[DFT (r2SCAN)] orthorhombic NiPdCoFe [Pmmm], -3% isotropic strain within the (100) plane (remark: doubtful): mean magnitude of the group velocity on the Fermi surface = 4.981 10⁵ m/s
[SevenNet-0 (machine-learned potential)] Heusler Ni2MnSb [Fm-3m]: cell volume per atom = 13.8 Å³/atom; vs experiment: volume = 13.50 Å³/atom (diffraction)
[DFT (PBE)] rutile MnF2: a-axis lattice constant = 4.948 angstrom, length of lattice vector c = 3.334 angstrom, density = 3.781 g/cm^3, mean nearest-neighbour distance = 2.125 angstrom; vs experiment: a = 4.873, c = 3.31 Å (tetragonal, distorted rutile), density = 3.98 g/cm³ (given as specific gravity)
[MACE-MPA-0 (machine-learned potential)] tetragonal NiHfSi2 [P4/mmm]: minimum optical phonon frequency ω_min at the Γ point (imaginary modes negative) = -28.11 cm-1
[DFT (PBEsol)] β-Ge3N4 [P63/m]: computed Eg^dir = 1.865 eV
[DFT-LDA] A15 PtMo3 [Pm-3n]: a-axis lattice constant = 4.937 angstrom, density = 13.33 g/cm^3, mean nearest-neighbour distance = 2.541 angstrom; vs experiment: a = 4.987 Å
[DFT-LDA] monoclinic ordered Ga1.5Al0.5O3 [Cm], [010] axis strained by +2%, remaining dimensions unchanged: harmonic mean of the directional hole effective masses = 4.913 m0
[PBE+D3(BJ)] monoclinic PtTaS4 [C2/m], same cell size and shape as TaPtSe4: mean nearest-neighbour distance = 2.451 angstrom, average distance from the S site to its 3 nearest neighbors = 2.470 angstrom
[PBEsol0] cubic PbTlI3 [Pm-3m]: computed Eg^dir = 2.494 eV; vs experiment: PbTlI3 (Cmcm): band gap = 2.23 eV (powder, 295 K, diffuse reflectance)
[DFT (r2SCAN)] trigonal AlWN2 [P3m1]: computed E_gap = 0.00 eV
[DFT (PBE)] trigonal CuCo2 [P-3m1]: net spin moment = 1.05 Bohr magnetons per atom
[SevenNet-0 (machine-learned potential)] monoclinic TiNbHf2Si4 [Pm]: cell volume per atom = 16.3 Å³/atom
[DFT (r2SCAN)] triclinic Fe2Cs2As2O9 [P-1]: computed Eg sampled on the k-grid (possibly larger than the full-zone gap, set to 0 when less than 0.1 eV) = 2.51 eV
[DFT-LDA] trigonal WSn4S2Se8 [P3m1]: DOS within ~0.4 eV of EF = 0.268 states/eV per atom
[DFT (PBEsol)] tetragonal C2SiN4 [I-42d]: density = 3.697 g/cm^3, mean nearest-neighbour distance = 1.524 angstrom, a-axis lattice constant = 5.758 angstrom, length of lattice vector c = 5.860 angstrom, average distance from the C site to its 4 nearest neighbors = 1.498 angstrom
[DFT (PBEsol)] alpha-NaS [P-62m], uniaxial [11-20] strain of +3%: effective mass of electrons = 0.35 m0
[PW91] trigonal GeTi2C2Sn [P3m1]: DOS within ~0.2 eV of EF = 0.456 states/eV per atom
[MACE-MPA-0 (machine-learned potential)] hexagonal Ni6BGa2 [P-62m]: E_f = -0.32 eV per atom
[SevenNet-l3i5 (machine-learned potential)] trigonal NbTaC [P3m1], under biaxial strain of +3% in the (11-20) plane, other dimensions fixed: total energy per atom referenced to zero strain = 40.27 meV per atom, average in-plane stress (tensile positive) = 13.85 GPa
[DFT (PBEsol)] fluorite TiO2: harmonic mean of the directional hole effective masses = 0.569 m0, Hill-averaged shear modulus GH = 87.77 GPa, Young's modulus (Voigt–Reuss–Hill average) = 237.5 GPa, elastic constant C11 = 629.9 GPa, elastic constant C44 = 31.43 GPa; vs experiment: TiO2 (anatase, I41/amd): hole mass = 0.8 m_e (298 K); TiO2 (phase not stated): Young's modulus = 283 GPa (298 K, isotropic average from single-crystal elastic constants); TiO2 (rutile, P42/mnm): shear modulus = 111 GPa
[MACE-MPA-0 (machine-learned potential)] rhombohedral AgCo [R-3m]: cell volume per atom = 14.6 Å³/atom
[PET-MAD-S 1.6+D3(BJ) (machine-learned potential)] CaBiS2F [P4/nmm]: E_f = -2.06 eV per atom
[DFT (PBEsol)] wolframite-type TaGaO4: Debye temperature (elastic) = 500.2 K
[MACE-MPA-0 (machine-learned potential)] rhombohedral NiCoMo2Si2 [R-3m], under biaxial strain of +2% in the (0001) plane, other dimensions fixed (remark: doubtful: it relaxed to a cell whose proportions differ from the given one's by over 8%): total energy per atom referenced to zero strain = 10.99 meV per atom, average in-plane stress (tensile positive) = 5.899 GPa